Computed values

Within r2SCAN+rVV10, CuCrAs2Se6 (space group No. 5) (remark: the magnetic order is undecided) is found to have a maximum local moment m_max of 2.85 μB, a saturation magnetisation μ_0M_s of 0.15 T and an energy gain of the FM state over the most stable alternative spin configuration of 0.0 meV per magnetic atom.
The (310) surface of bcc Fe (space group Im-3m) was studied in r²SCAN, where its specific surface energy equals 2.48 J/m². Experiment gives Fe (α (bcc), Im-3m) a mean surface energy of 2.2 J/m².
YVO4 (space group I41/amd) was studied in a learned potential, on slabs that it relaxed and DFT didn't, where its weighted surface energy ⟨γ⟩ from the Wulff construction (slabs optimised with an ML potential, not with DFT) equals 0.90 J/m², its area fraction of the dominant facet family in the Wulff shape (MLIP-relaxed slabs, no DFT relaxation) equals 62 %, its flatness of the Wulff construction from slabs optimized with a machine-learned interatomic potential and not with DFT equals 1, its Wulff shape elongation (MLIP-relaxed slabs, no DFT relaxation) equals 1.7 and its equilibrium morphology sphericity (slabs optimised by ML potential, not by DFT) equals 0.847.
Within r²SCAN, Mn2VAl (space group No. 225) is found to have a maximum local moment m_max of 3.30 μB, a saturation magnetisation μ_0M_s of 0.88 T and an absolute value of the spin polarization at EF of 11 %. Experimentally, it has an ordered moment of 1.5 μB (L21, for Mn, 298 K, neutron powder diffraction) and a net moment of 0.485 μB/atom (at 5 K, by magnetisation measurements).
Within G0W0 with the Wannier-Mott model (from r2SCAN), orthorhombic BiSbSe3 (space group Pnma) (remark: with the binding by the Wannier-Mott model) is found to have a lowest direct exciton energy (G0W0+BSE) of 1.48 eV.
Within r²SCAN, MnCoSn4 (space group No. 97) is found to have a modulus of rigidity of 55 GPa and a Young's modulus of 132 GPa.
The (310) surface of CaPbAl4O8 (space group Imm2) was studied in r²SCAN, where its specific surface energy equals 1.63 J/m².
Within r²SCAN, Zr16CoSi7 (space group I422) is found to have a net magnetization of 0.00 μ_B/atom.
Within r2SCAN+rVV10, Li4Ba3As4 (space group No. 71) is found to have a net magnetization of 0.00 μ_B/atom.
The (0001) surface of CdGeO3 ilmenite (space group R-3) was studied in HSE06, as a correction to r2SCAN+rVV10, where its HSE06 ionization potential equals 6.46 eV and its HSE06 electron affinity equals 3.03 eV.
Within GGA-PBEsol, SrLa8Hf15Ir16 (space group No. 115) is found to have an atomic volume of 22.1 Å³/atom.
Within r²SCAN, W24Mo7Si (space group No. 225) is found to have a modulus of rigidity of 148 GPa and a Young's modulus of 382 GPa.
YFe4P2 (space group P42/mnm) was studied in r²SCAN, where its net magnetization equals 1.47 μ_B/atom.
Within r²SCAN, ScMnGe (space group No. 62) is found to have a maximum local moment m_max of 3.66 μB, a saturation magnetisation μ_0M_s of 0.00 T, an absolute value of the spin polarization at EF of 0.00 % and an energy gain of the FM state over the most stable alternative spin configuration of -79 meV per magnetic atom.
PaTc2Sn (space group No. 225) was studied in r²SCAN, where its atomic volume equals 18.6 Å³/atom.
Within r2SCAN+U+rVV10, TiVO3 (space group No. 161) is found to have a mass density of 4.72 g/cm^3 and an energy relative to the most stable decomposition products of 15 meV/atom.